DFT results

InLiO (space group P4/mmm, #123), (110)-plane biaxial strain: +1.6%
functional: PET-MAD-S 1.6 (machine-learned potential)
remark: without LO-TO splitting
highest-frequency Γ mode without LO–TO splitting: 365 cm⁻¹

YPbPTe (space group P4/mmm, #123)
functional: MACE-MPA-0 (machine-learned potential)
remark: without LO-TO splitting
highest-frequency Γ mode without LO–TO splitting: 168 cm⁻¹

Os (space group P63/mmc), +2.25% biaxial strain in the (0001) plane
functional: DFT (r2SCAN)
remark: without LO-TO splitting
highest-frequency Γ mode without LO–TO splitting: 223 cm⁻¹

high quartz (SiO₂), (0001)-plane biaxial strain: +0.8%
functional: DFT-PBEsol
remark: without LO-TO splitting
highest-frequency Γ mode without LO–TO splitting: 1172 cm⁻¹
observed: unstrained SiO2 (rutile (stishovite), P42/mnm): highest zone-centre phonon = 967 cm⁻¹ (Raman scattering)

C15 MgCu₂
functional: DFT-PBE
remark: without LO-TO splitting
highest-frequency Γ mode without LO–TO splitting: 329 cm⁻¹

ScCl₃ (space group R3̄, #148)
functional: DFT (LDA)
remark: without LO-TO splitting
highest-frequency Γ mode without LO–TO splitting: 369 cm⁻¹

WMoO₆, two-dimensional structure
functional: DFT-PBEsol
remark: without LO-TO splitting
highest-frequency Γ mode without LO–TO splitting: 1046 cm⁻¹

galena (PbS) (space group Fm-3m)
functional: DFT-PBE
remark: doubtful; without LO-TO splitting
highest-frequency Γ mode without LO–TO splitting: 36 cm⁻¹
observed: highest zone-centre phonon = 65 cm⁻¹ (at 300 K)